Crystal  Symmetry  Case  Functional  Result  experiment
AcRh2Sn2  P4/nmm  (101) surface  r²SCAN  work function φ 3.22 eV  -
Pd4Co3  C2/m, #12  -  r²SCAN  volume per atom 13.5 A^3/atom  -
orthorhombic BaSi2  Pnma  -  r²SCAN  κph,a (300 K, r2SCAN BTE) 1.31 W m⁻¹ K⁻¹; κL along b at 300 K (r2SCAN, phonon BTE) 1.59 W m⁻¹ K⁻¹; phonon thermal conductivity along the c axis at 300 K from r2SCAN Boltzmann transport calculations 1.43 W m⁻¹ K⁻¹; MFP below which phonons contribute 50% of κ_lat at 300 K (r²SCAN, BTE) 33.9 nm; lattice contribution to the thermal conductivity at 300 K (directional average, single isotope per element, r2SCAN + BTE) 1.45 W m⁻¹ K⁻¹; four-phonon scattering fraction for heat-carrying modes at 300 K from the Boltzmann transport equation with r2SCAN 4.9 %  thermal conductivity 1.38 W/(m K) (polycrystal, 295 K), thermal conductivity 1.55 W/(m K) (293 K, approximate)
CsI2F  P4/mmm, #123  -  r²SCAN+rVV10  theoretical Eg 1.40 eV  -